According to DFT-HSE06, α-titanium (+5.4% shear strain between [0001] and [11-20]) has a D(E) averaged from about 0.2 eV below to about 0.2 eV above E_F of 0.602 states/eV per atom, an average Fermi velocity of 4.091 10⁵ m/s, an energy relative to the unstrained structure of 11.07 meV atom⁻¹ and a shear stress of 3.651 GPa. According to DFT-PBEsol, intermetallic YScCu (I4mm, #107) (remark: doubtful) has a room-temperature resistivity of 124.7 μΩ·cm. According to MS2, LaScCu2O2Te2 (P4mm, #99) (remark: doubtful: it includes the strain energy of another functional's geometry) has an E_f of -1.84 eV per atom. At the DFT-r2SCAN level, intermetallic Zr4LiAg (P4/mmm, #123) shows a calculated energy gap of 0.00 eV. At the TM level, iridium silicide (Ir2Si) (Fm-3m, #225) shows an E_f of -0.46 eV per atom. According to r2SCAN0, Zn3Pb3Se5Te (P3m1) has a calculated energy gap of 1.75 eV. At the DFT-HSE06 level, lanthanum zirconium germanide (LaZrGe) (P4/nmm, #129) shows a lowest q = 0 optical phonon frequency ν_opt (minus sign if imaginary) of 77.78 cm-1. According to r2SCAN+D3(BJ), CaClI (C2/m, #12) (remark: without LO-TO splitting) has a highest phonon wavenumber at q = 0 (without LO–TO splitting) of 243 cm-1. According to DFT-PBEsol, strontium zirconium vanadium oxide (SrZrV2O8) (P-3m1, #164) has an arithmetic mean of the Voigt and Reuss shear moduli of 25.60 GPa, a Hill Young's modulus E_H of 68.90 GPa, an elastic stiffness constant C11 of 132.1 GPa, an elastic stiffness constant C12 of 69.82 GPa and an elastic stiffness constant C13 of 41.89 GPa. At the DFT-r2SCAN level, L12 TaCo3 (Pm-3m, #221) (+1.6% biaxial strain in the (111) plane) shows a cell volume per atom of 11.9 Å^3/atom. When unstrained TaCo3 (Pm-3m) is measured, the volume is 12.36 Å³/atom (diffraction). At the DFT-r2SCAN level, In2Al2P3As (R3m) (+3% biaxial strain in the (0001) plane) shows an energy relative to the unstrained structure of 20.05 meV atom⁻¹ and an average in-plane normal stress (+ tensile, − compressive) of 4.328 GPa. According to DFT-HSE06, Mg3Hf3Ir3InGa2 (Imm2) has a Ga–neighbour distance averaged over the 8 closest atoms of 2.758 Å. At the PET-OMAD-S (machine-learned potential) level, Sc6SbAs3Se2 (C2, #5) shows a B_0 of 85 GPa. According to DFT-r2SCAN, sodium silver bromide (Na2AgBr3) (Immm, #71) (remark: without LO-TO splitting) has a highest phonon wavenumber at q = 0 (without LO–TO splitting) of 162 cm-1. At the DFT-HSE06 level, copper tin tungsten selenide (Cu6SnWSe8) (F-43m, #216) shows a calculated energy gap of 1.23 eV. At the DFT-PBEsol level, AuBO2 (C2/m, #12) (on the lattice of AgBO2) shows a lowest q = 0 optical phonon frequency ν_opt (minus sign if imaginary) of 89.04 cm-1. According to MACE-MPA-0 (machine-learned potential), Bi4As2TeSe3 (Cm) has a cell volume per atom of 30.2 Å^3/atom. According to SG4, V2CAl (R-3m, #166) has a cell volume per atom of 11.9 Å^3/atom. According to MACE-MPA-0 (machine-learned potential), K2YO6I (Fm-3m, #225) (+3% biaxial strain in the (001) plane) has a cell volume per atom of 15.3 Å^3/atom. At the DFT-PBEsol level, CrSi2 (I4/mmm) shows an E_f of -0.48 eV per atom. Experiment gives CrSi2 (P6222) a formation enthalpy of -23.1 kcal/mol (298 K). At the DFT (LDA) level, SrCuAgGeS3Se (P1, #1) shows a calculated energy gap of 0.56 eV. According to PBEsol+D3, Li4SrN2 (I41/amd) has a hole eff. mass (directional harmonic avg.) of 4.427 mₑ. At the DFT (LDA) level, silver cadmium iodide (AgCdI3) (C2/m, #12) shows a cell volume per atom of 33.1 Å^3/atom. At the DFT-PBEsol level, Pb4SbBiO (I4mm) (remark: without LO-TO splitting) shows a highest phonon wavenumber at q = 0 (without LO–TO splitting) of 278 cm-1.